Compound; Symmetry; Method; Unit cell dimension a [Å]; Cell length b [Å]; c [Å]; Angle β between lattice vectors a and c [degrees]; experiment
α-SrSiO3; C2/c; optB86b-vdW; 12.333; 7.144; 10.933; 111.52; a = 12.305, b = 7.129, c = 10.861 Å (single crystal, single-crystal diffraction, on the paper's own axes)